DFT results

rock-salt YS [Fm3̄m, cubic]; GGA-PBEsol; density of states within about 0.4 eV of the Fermi level: 0.419 states/eV per atom; shear modulus (Hill average): 47.32 GPa; Young's modulus (Hill average): 123.3 GPa; elastic constant C11: 265.0 GPa; elastic constant C12: 23.95 GPa; elastic constant C44: 22.29 GPa; vs experiment: shear modulus = 48.88 GPa (NaCl type, polycrystal), Young's modulus = 125.5 GPa (single crystal, isotropic average of ultrasonic single-crystal elastic constants), C11 = 250 GPa, C12 = 20 GPa, C44 = 30 GPa
Al₃AsSb₂ [P3m1, trigonal], -3% uniaxial strain along [0001]; PET-OMAD-S (machine-learned potential); energy relative to the unstrained cell: 7.280 meV/atom; uniaxial stress, positive in tension: -2.846 GPa
RbO3Br [R3m], -1% biaxial strain in the (0001) plane; GGA-PBEsol (remark: without LO-TO splitting); top optical phonon: 772 cm-1
Ti [P6/mmm, hexagonal]; GGA-PBEsol; phonon-limited resistivity at 300 K: 50.8 μΩ cm; vs experiment: Ti (P63/mmc): resistivity = 39 μΩ cm (polycrystal, 273 K, handbook value)
L11 PtCu; DFT-LDA; resistivity times mean free path, ρλ (in the basal plane): 6.469 10⁻¹⁶ Ω m²; resistivity times mean free path, ρλ (along c): 14.59 10⁻¹⁶ Ω m²
AlB2-type HfB₂, at 2.5 GPa; r²SCAN; lowest optical phonon at the zone centre (negative if imaginary): 452.6 cm⁻¹; resistivity from phonons at 300 K (in the basal plane): 4.528 μΩ cm; resistivity from phonons at 300 K (along c): 5.479 μΩ cm; electron-phonon coupling constant λ: 0.133; electrons' mean free path at 300 K: 47.49 nm; vs experiment: HfB2 (P6/mmm) at ambient pressure: resistivity = 10 μΩ cm
Sc-Au-Al compound ScAuAl [P6₃mc, hexagonal]; GGA-PBEsol; bulk modulus: 106 GPa
Rh-Ni-Al compound RhNiAl₂ [P4/mmm, tetragonal]; GGA-PBEsol; volume: 12.5 Å³/atom